Calculated properties

formula; symmetry; system; lab value; theory; remark; result
monoclinic CoNi₆ intermetallic; No. 12; -; -; PET-OMat-S (machine-learned potential); -; lowest q = 0 optical phonon frequency ν_opt (minus sign if imaginary) 134.4 cm⁻¹
hcp lithium; -; neutral vacancy (V_{Li}), 48-atom cell, μi = μi(pure element); Li (Im-3m): vacancy formation energy 0.48 eV (high end of differing experimental values); DFT (LDA); doubtful: it includes the strain energy of another functional's geometry; defect formation enthalpy ΔHf 0.64 eV
rhombohedral AuAgAl intermetallic; No. 160; (11-20) slab, film thickness 5.9 Å; -; DFT (LDA); doubtful: it includes the strain energy of another functional's geometry; surface formation energy 1.17 J/m^2
trigonal Ga₃PAs₂; No. 156; C dopant on a P site (C_{P}), substituted fraction x = 1/4; -; DFT-PBE; doubtful; energy of substitution 2.85 eV
Cs2Ag2I3Cl3; Fmm2; -; -; MACE-MPA-0+D3(BJ) (machine-learned potential); -; volume 34.9 Å³/atom
Cu2O; Pn-3m; neutral O interstitial, 24-atom cell; -; BLYP; doubtful: the moment doesn't fit the electron count, so bands are partly filled on this k-mesh; "total magnetic moment per cell 1.809 μB; highest spin moment of any atom 0.353 μB"
monoclinic Nb₂Cr₂CN; No. 11; -; -; DFT-PBEsol; -; average DOS within approximately ±0.4 eV of the Fermi level 0.456 states/eV per atom
Ge5SiN8; R-3m; neutral Ge vacancy (6-fold site), 28-atom cell, from the pure elements; -; SevenNet-l3i5 (machine-learned potential); -; defect formation enthalpy ΔHf 7.89 eV
orthorhombic HfTaNbTiO₈; No. 35; -; -; optB88-vdW+U; -; theoretical VBM–CBM gap 0.00 eV
hexagonal rhenium nitride Re₃N; No. 187; (11-20) slab, film thickness 5.6 Å; -; rev-vdW-DF2; -; average DOS within approximately ±0.2 eV of the Fermi level 0.622 states/eV per atom
orthorhombic titanium platinum silicide TiPtSi₂; No. 31; -; -; WC; -; average DOS within approximately ±0.2 eV of the Fermi level 0.428 states/eV per atom
WSSe; -; ultrathin sheet; -; DFT (LDA); doubtful; E_vac − E_CBM 3.60 eV
cubic strontium zirconium titanium oxide Sr₂ZrTiO₆; No. 225; -; -; MACE-MPA-0 (machine-learned potential); -; E_f -3.32 eV atom⁻¹
Ge2Si2N4SO; Cm; -; -; DFT-PBE; -; E_f -0.83 eV atom⁻¹
monoclinic Hf₂SSeTe₂; No. 8; neutral Se vacancy (V_{Se}), supercell size: 36 atoms; -; PBE+D3(BJ); -; average DOS within approximately ±0.4 eV of the Fermi level 0.273 states/eV per atom
orthorhombic Bi2Se3; Pnma; sheet, 2 layers; -; rVV10; -; energy of cleavage 0.56 J/m^2
Cd3STe2; I-4m2; -; -; DFT-PBE; -; E_f -0.48 eV atom⁻¹
rhombohedral manganese bismuth telluride MnBi₂Te₄; No. 166; -; ordered moment 4.04 μB (for Mn, 10 K, neutron powder diffraction); DFT (LDA); -; highest spin moment of any atom 4.410 μB
tetragonal NbSiP; No. 129; neutral Si vacancy (V_{Si}), supercell size: 24 atoms; -; DFT-PBEsol; -; average DOS within approximately ±0.4 eV of the Fermi level 0.349 states/eV per atom
Ga3AlAs4; Cm; (010) surface, 10.2 Å film; -; PBE+D3(BJ); doubtful: it includes the strain energy of another functional's geometry; surface formation energy 0.88 J/m^2
monoclinic AuCu₂Sn₃ intermetallic; No. 12; (110) slab, film thickness 4.1 Å; -; DFT-PBEsol; -; "nearest-neighbor distance averaged over all atoms 2.563 Å; z_max − z_min of the slab's atomic positions 2.748 Å; separation of the closest pair of atoms 2.525 Å"
FeB-type hafnium monosilicide; -; neutral Si vacancy (V_{Si}), supercell size: 32 atoms; -; RPBE; -; average DOS within approximately ±0.4 eV of the Fermi level 0.412 states/eV per atom
2H-aluminum nitride; -; (10-10) slab, film thickness 10.7 Å; AlN (P63mc): ionisation energy 9.5 eV (air-exposed epitaxial film, unchanged after sputter and anneal, synchrotron ARUPS); DFT (LDA); -; valence band maximum below the vacuum level 5.90 eV
α-nickel(II) sulfide; -; (11-20) slab, film thickness 3.4 Å; -; DFT (r2SCAN); -; average DOS within approximately ±0.4 eV of the Fermi level 0.945 states/eV per atom